LiCuZr4S8 [I-4m2], neutral S vacancy (next to 1 Li and 3 Zr), 28-atom cell, from the pure elements by GGA-PBE → formation enthalpy 3.4 eV
O3-NaRhO2 [R-3m], under -3% of biaxial strain in the (0001) plane by HSE06@PBE → calculated largest energy gap near the Fermi level 3.268 eV, calculated E_gap (HOMO-LUMO) 3.268 eV; vs expt.: unstrained NaRhO2 (R-3m): band gap = 1.8 eV (298 K, UV-vis diffuse reflectance)
rhombohedral LiSbO3 (11-20) surface [R-3], 10.4 Å film by r²SCAN → ionization potential (IP) 7.6 eV
tetragonal Cd3SeTe2 (100) surface [I-4m2], 6.8 Å film by SevenNet-0 (machine-learned potential) → γ_surf 0.2 J/m²
LaBiO2I2 [P4mm], sheet, 3 layers by PBE+D4 (remark: doubtful) → electron affinity (EA) 5.5 eV
TaCu [R-3m], (11-20) surface, 9.7 Å film by MACE-MPA-0 (machine-learned potential) → γ_surf 1.8 J/m²
triclinic Nb3W5Se8S8 [P1] by PBE+D3(BJ) → average distance between Nb and its 6 nearest neighbours 2.510 angstrom
Cr2BrCl5, sheet by GGA-PBEsol (remark: doubtful) → ionization potential (IP) 6.3 eV